{"compound": "AgTeO", "space_group": "P1, #1", "method": "r²SCAN", "remark": "without LO-TO splitting", "highest Γ-point phonon frequency [1/cm]": 672}
{"compound": "GaZn₂Ca₃", "space_group": "P4/mmm, #123", "method": "HSE", "heat of formation [eV per atom]": -0.27}
{"compound": "GaAu", "space_group": "P2₁/m, #11", "method": "r²SCAN", "volume [A^3/atom]": 17.7, "experiment": "GaAu (Pnma): volume = 17.14 Å³/atom (diffraction)"}
{"compound": "YGeNO₂", "space_group": "Imma, #74", "method": "HSE", "computed direct gap Eg,dir [eV]": 2.878}
{"compound": "CuRh₂Mo", "space_group": "Pmmm, #47", "method": "mBEEF", "volume [A^3/atom]": 13.4}
{"compound": "PbS2", "space_group": "P42/mnm", "method": "vdW-DF3-opt2", "volume [A^3/atom]": 26.8}
{"compound": "Ga₂In₃As₅", "space_group": "R3m, #160", "method": "LDA", "volume [A^3/atom]": 25.5}
{"compound": "Al₂NiCo₂Mo", "space_group": "I4mm, #107", "method": "LDA", "density of states within about 0.4 eV of the Fermi energy [states/eV per atom]": 0.707, "maximum site-projected spin moment [μB]": 0.000, "spin polarisation near the Fermi level [%]": 1.86}
{"compound": "Mg₃PbSeTe₃", "space_group": "Pmm2, #25", "method": "r²SCAN", "remark": "without LO-TO splitting", "highest Γ-point phonon frequency [1/cm]": 270}
{"compound": "NaAsTe₂", "space_group": "R3̄m, #166", "method": "LDA", "computed E_gap [eV]": 0.71}
{"compound": "Rb2Mg2PBi", "space_group": "P4mm", "method": "GGA-PBEsol", "orientationally averaged effective hole mass (harmonic average) [m₀]": 0.461, "G_Hill [GPa]": 15.48, "Hill-averaged Young's modulus [GPa]": 37.82, "elastic tensor component C11 [GPa]": 56.81, "elastic tensor component C12 [GPa]": 7.47}
{"compound": "Ti4S5Te3", "space_group": "P3m1", "method": "rVV10", "bulk modulus B0 [GPa]": 36}
{"compound": "ZnS", "space_group": "P3m1, #156", "system": "-1% isotropic strain within the (101̄0) plane", "method": "Stillinger-Weber (force field)", "lowest zone-center optical phonon frequency (negative if imaginary) [1/cm]": 31.87}
{"compound": "GaSc₃N₄", "space_group": "Cmmm, #65", "system": "-1.5% (010) biaxial strain, out-of-plane dimension fixed", "method": "r²SCAN", "strain energy [meV per atom]": 8.805, "average of the two in-plane principal stresses (tension taken as positive) [GPa]": -8.677}
{"compound": "Cr2SiMoC4", "space_group": "P3m1", "system": "on the lattice of Ti2SiMoC4", "method": "BLYP", "density of states within about 0.2 eV of the Fermi energy [states/eV per atom]": 0.517, "spin polarisation near the Fermi level [%]": 57.18, "maximum site-projected spin moment [μB]": 2.112}
{"compound": "Sn₂HfS₃Se₃", "space_group": "R3, #146", "method": "r²SCAN+D3(BJ)", "remark": "doubtful: two programs disagree under rVV10", "orientationally averaged effective hole mass (harmonic average) [m₀]": 0.467}
{"compound": "Al₅P₂AsSb₂", "space_group": "R3m, #160", "method": "HSE", "volume [A^3/atom]": 24.3}
{"compound": "Cu2GaAlO4", "space_group": "Pnnm", "method": "GGA-PBEsol", "heat of formation [eV per atom]": -1.74}
{"compound": "GeSiO₄", "space_group": "Cmmm, #65", "method": "GGA-PBEsol", "heat of formation [eV per atom]": -2.28}
{"compound": "AgZnPO4", "space_group": "I-4", "method": "LDA", "heat of formation [eV per atom]": -1.82}
{"compound": "Pt₈IrCo", "space_group": "P4/m, #83", "method": "r²SCAN+SOC", "density of states within about 0.4 eV of the Fermi energy [states/eV per atom]": 1.100, "maximum site-projected spin moment [μB]": 2.276, "maximum absolute m_orb over all atomic sites [μB]": 0.046, "energy relative to the composition-weighted average of CoPt₄ and IrPt₄ in their I4/m forms [meV per atom]": -13.75}
{"compound": "Co2LiSn", "space_group": "Fm-3m", "method": "HSE12s", "remark": "doubtful: a missing or small moment may come from starting with too little spin, or none; without LO-TO splitting", "highest Γ-point phonon frequency [1/cm]": 439}
{"compound": "Ga₂Sb", "space_group": "P6₃/mmc, #194", "system": "uniaxial [0001] strain of +2.4%, laterally clamped", "method": "r²SCAN", "average nearest-neighbor distance [angstrom]": 2.963, "shortest Ga–neighbor distance in the first coordination shell [angstrom]": 2.905, "distance from Ga to its farthest first-shell neighbor [angstrom]": 3.287}
{"compound": "HgRbLiTe", "space_group": "F4̄3m, #216", "method": "HSE", "computed E_gap [eV]": 1.93}